Calculated properties

ZrFe3 (P3m1) | r2SCAN | B0 143 GPa
Y10C3Sb4 (I4/mmm, No. 139) | r2SCAN | E_f -0.86 eV/atom
Bi2MgS4 (R-3m) | HSE06+D3 | calculated E_gap 1.63 eV
MgHg2Te3 (Cc, No. 9) | HSE06 | calculated direct band gap 1.00 eV | calculated fundamental gap including spin–orbit effects 0.71 eV | calculated density 6.43 g/cm^3 | energy above the convex hull of competing phases 10 meV/atom
Ag3SnAs7 (P21/m, No. 11) | r2SCAN | calculated density 6.25 g/cm^3 | energy above the convex hull of competing phases 0 meV/atom | cohesion energy 2.92 eV/atom
LuScN2 (R-3m, No. 166) | PBE0 | net magnetic moment μ 0.00 μB per atom
GaMoO4 (I41md, No. 109) | harmonic phonons (r2SCAN+U, with PBEsol+U's Born charges) | softest zone-centre optic mode frequency (r²SCAN+U, negative when imaginary) 143 1/cm | r2SCAN+U wavenumber of the highest optical mode at Γ excluding the non-analytical term 842 1/cm | minimum phonon frequency over cell-doubling q-points calculated with r2SCAN+U (negative values indicate imaginary modes) 88 1/cm | wavenumber of the largest imaginary mode at the r²SCAN+U level (written as negative, 0 if absent) 0 1/cm | highest r2SCAN+U phonon frequency 843 1/cm | average phonon frequency (r2SCAN+U) 394 1/cm
DyMn6Sn6 (P6/mmm, No. 191) | r2SCAN (remark: 4f moments left out; the magnetic order is undecided) | maximum atomic magnetic moment μ_max 3.65 μB | saturation magnetisation μ_0M_s 0.00 T | absolute spin polarisation at the Fermi level 0.00 % | ferromagnetic stabilization energy relative to the lowest competing magnetic order -1 meV per magnetic atom; vs measured: ordered moment 9.97 μB (for Dy, quoted experimental value), saturation moment per atom 0.2385 μB (4.2 K, high-field free-powder magnetisation)
Mg4ZrTi5O16 (P1, No. 1) | HSE06 | calculated direct band gap 4.73 eV
ZrSi2-type HfSi2 | r2SCAN | calculated E_gap 0.00 eV; vs measured: band gap 0 eV (metallic, no gap)
B2 AuZn, compare: structure | RPBE | V0 (RPBE) 16.70 Å3/atom | RPBE enthalpy of formation ΔHf at 0 K -0.211 eV/atom; vs measured: volume 15.58 Å³/atom (diffraction), formation enthalpy -46.1 kJ/mol (298 K)
InCl3 (C2/m), (11-2) surface | r2SCAN | surface energy per unit area 0.13 J/m2